Computed values

compound; symmetry; method; formation energy per atom [eV/atom]; experimental value
KBa2Ag3Te6; Pmmn; r2SCAN+rVV10; -0.96; -
Ti5Si4; Pnma; r2SCAN; -0.81; Ti5Si4 (P41212): formation enthalpy = -707 kJ/mol (direct reaction calorimetry)
U2Ni2In; P4/mbm; r2SCAN; -0.19; -
CsIO3; R3m; r2SCAN; -1.02; CsIO3 (phase not stated): formation enthalpy = -526.3 kJ/mol (298 K)
HfTaZnGa4Si; Pmm2; r2SCAN; -0.30; -
VRu; P4/nmm; r2SCAN; -0.25; -
alpha-ZrNCl; Pmmn; r2SCAN; -2.08; -
perovskite CaRuO3; -; r2SCAN; -2.08; -
CaThTa2O8; C2; r2SCAN; -3.49; -
NiAs-type ScTe; P63/mmc; r2SCAN; -1.34; -
NiS; Pm-3m; r2SCAN; -0.39; NiS (millerite, R3m): formation enthalpy = -0.425 eV/atom (298.15 K)
Sc15Os5C19; P-1; r2SCAN+rVV10; -0.55; -
Ba16CuZn3Ga4N16; Pmmm; optB86b-vdW; -0.61; -
half-Heusler ScPtSb; -; HSE06; -1.38; -
Ca3AsSe; P3m1; r2SCAN; -1.47; -
β-Ge3N4; P63/m; r2SCAN; -0.16; Ge3N4 (phase not stated): formation enthalpy = -65.3 kJ/mol (298 K)